DFT results

Formula  Symmetry  Case  Functional  Remark  Result  measured
amorphous Al2O3 with 7.2 OH groups/nm²  -  surface O atom (bonded to 3 Al; 3.8 Å below the adsorbate-free surface's top heavy atom) beside reacted ZnEt2 (split into C2H5Zn (on O) and C2H5 (on Al)), θ = 0.45 nm⁻²  PBEsol ΔSCF on r2SCAN+rVV10 geometries  its lab check passed, but had no case like this; one small patch, and a learned potential made the glass; the surface is metastable, as it has a lower form; other products may be lower  O 1s core ionization energy (relative to the vacuum level of the surface with no adsorbate, calibrated using one experimental peak) 535.81 eV; XPS chemical shift of O 1s from the substrate component -0.23 eV  -
gas-phase dissociative ionization e⁻ + InMe2(iPr) → InMe2 + iPr⁺ + 2 e⁻  -  -  B2GP-PLYP-D3(BJ)//ωB97X-D3(BJ)  not checked against measurements  thermochemical threshold at 0 K 9.59 eV  -
atomic H adsorbed on Ir(111) precovered with 1.2 (MeCp) per nm²  -  1.61 nm² cell  rev-vdW-DF2  -  shortest adsorbate-to-substrate H–Ir bond distance 1.60 Å  -
zinc-blende Ge0.5Si0.5  -  Cd_Si  r2SCAN with HSE06 band edges  a charge may not be stable; a further charge may be stable  q_min (lowest stable charge state) -2 e  -
originally adsorbate-free amorphous InGaZnO4 following an uptake of 1.7 HCl per nm²  -  in-plane supercell area: 1.16 nm2  r2SCAN+rVV10  a rebuilt layer, which a real surface needn't reach; from a provisional projection; one patch of a glass that a learned potential made  average Ga-O back-bond ICOHP before surface modification (bonds that stay intact, surface Ga that receives 1 added Cl) -5.54 eV; mean ICOHP of the intact Ga–O back bonds after modification, for surface Ga bonded to 1 added Cl -5.92 eV  -
polar o-Hf0.5Zr0.5O2 with 6.25% of the cations replaced by Y and 1.56% of the O sites left vacant as compensation  -  ε = +2% (biaxial), (001) film, Hf15Zr15Y2O63 SQS supercell, uniform P reversal, spacer and polar layers trading places  HSE06 on r2SCAN+rVV10 geometries  -  calculated E_gap (at the transition state) 4.9 eV  -
amorphous SiO2 with 4.1 OH/nm²  -  reaction OH* + EtOH → OEt* + H2O (EtOH = ethanol), 1.45 nm² periodic slab model  HSE06-D3(BJ)//r2SCAN+rVV10  not checked against measurements; one patch of a glass that a learned potential made; the slab has a lower form  overall reaction energy, separated reactants to separated products -0.16 eV  -
aqueous Si-C scission with HF2⁻ as the etching species (Si(NH2)3-CH2SiH3 cluster for SiCN)  -  microsolvated by 3 extra waters, 1 mol/L etchant, associative route  ωB97M-V/SMD//B3LYP-D4  this method missed its lab check; the change with temperature is unreliable; probably overstates the barrier, as another protonated group would leave first  overall free-energy barrier ΔG‡ (80 °C, largest climb from the reactants or any earlier minimum, even an off-pathway one) 117.3 kJ/mol; log10 k (Eyring, per bond, k in s⁻¹, 80 °C, 1 M etchant) -4.5  -
an isolated pair of neutral Cd and I atoms  -  lowest electronic state found, classical scattering by the repulsive part of the potential, Cd striking I at rest, by laboratory energy  scalar-relativistic r2SCAN  not checked against measurements  elastic stopping cross section at 189 eV 520 eV Å²; elastic stopping cross section at 566 eV 1020 eV Å²; elastic stopping cross section at 1886 eV 1940 eV Å²; elastic stopping cross section at 5657 eV 3130 eV Å²  -
orthorhombic PtSi  Pnma  -  r2SCAN+rVV10//rev-vdW-DF2 in VASP  -  formation energy per atom -0.7 eV atom⁻¹  formation enthalpy -120 kJ/mol (298.15 K)
Hf at an Ta site in a-Ta4N5  -  averaged over sites  r²SCAN  a learned potential made the glass  net atomic charge of Hf from Bader analysis 2.11 e; VB(Hf) 11.7 Å3; magnetic moment of Hf 0.0 μB; dNN of Hf 2.10 Å  -
fragmentation of surface-bound CHCHCHCCH into CHCHCCH and CH adsorbates on NiSi(010) (Ni and Si in the terminating layer, unit cell edges b < a < c)  -  -  optB88-vdW//rev-vdW-DF2  not checked against measurements  ΔEr (each adsorbed species calculated separately) -0.28 eV  -